tetragonal Ag1 Au1 Pt1 Y1 (I-4m2, No. 119), under uniaxial strain of +1% in the [001] direction; r2SCAN; unit cell dimension a 4.201 Å; lattice constant c 8.501 Å; mass density 13.03 g/cm3; average nearest-neighbour interatomic distance 2.971 Å; smallest first-neighbour distance of silver 2.971 Å; first-shell Ag bond distance (max.) 2.988 Å
monoclinic Mg1 O8 P2 Pb1 (C2/m, No. 12); r2SCAN; electron effective mass 0.73 m0
MoZn3 (P4/mmm); PBEsol+DMFT; maximum dynamically screened moment of a d shell in the paramagnetic state 0.136 Bohr magnetons; largest instantaneous d-electron local moment 1.731 Bohr magnetons; quasiparticle mass enhancement factor m*/mb 1.085
rhombohedral Al1 Ga1 P2 (R3m, No. 160), at p = 4.5 GPa; r2SCAN; unit cell dimension a 3.804 Å; lattice constant c 18.63 Å; mass density 3.385 g/cm3; average nearest-neighbour interatomic distance 2.329 Å; smallest first-neighbour distance of aluminum 2.328 Å; first-shell Al bond distance (max.) 2.331 Å
Li12Bi3Sb (Pm-3m); LDA; arithmetic mean of the Voigt and Reuss shear moduli 28.13 GPa; VRH Young's modulus 66.29 GPa; largest normal-mode wavenumber at the simulation cell's Brillouin-zone center 395.8 cm⁻¹; formation energy referenced to the Fm-3m phases of Li3Sb and Li3Bi 1.349 meV atom⁻¹; Hill-averaged Poisson ratio 0.178
Ta5V (P4/mmm), +3% uniaxial strain along [110], other dimensions held; PBEsol; DOS within ~0.2 eV of EF 1.477 states/eV per atom; E_strained − E_unstrained 13.22 meV atom⁻¹; uniaxial normal stress (compression negative) 7.829 GPa
fluorite CdF2 (Fm-3m), -0.75% uniaxial strain along [111]; GW (G0W0 from HSE06); computed direct gap Eg,dir 7.208 eV [expt.: unstrained CdF2 (Fm-3m): smallest direct gap = 8.7 eV]
orthorhombic Ca1 Mg1 S1 Se1 (Amm2, No. 38), under uniaxial strain of -1.2% in the [010] direction; HSE06; first-shell Ca bond distance (max.) 3.049 Å; average lateral strain 0.271 %
Fr3TeS (P-6); rMGGAC (remark: doubtful); electron effective mass 0.86 m0
orthorhombic Hf2 N4 Ti1 Zr1 (Pmm2, No. 25); SevenNet-0 (machine-learned potential) (remark: without LO-TO splitting); highest Γ-point phonon frequency 531 cm⁻¹
tetragonal K2 O4 Te1 (I4/mmm, No. 139); r2SCAN; hole conductivity effective mass (directional harmonic mean) 2.207 m0
HfSn2 (Cmcm); AM05; computed bandgap 0.0 eV
trigonal Cd1 Cl2 H2 O2 Sr1 (P3m1, No. 156); mBEEF; ΔEf -1.8 eV per atom
trigonal Na1 Rh1 S2 (P-3m1, No. 164); PBEsol (remark: doubtful); average high-frequency dielectric constant 11.53; long-wavelength index of refraction (isotropic average) 3.396
cubic N1 Ti1 (Pm-3m, No. 221); LDA; DOS within ~0.2 eV of EF 0.772 states/eV per atom
YMg5Pd3Zn3 (Imm2); PET-OMat-S (machine-learned potential); volume 18 Å3/atom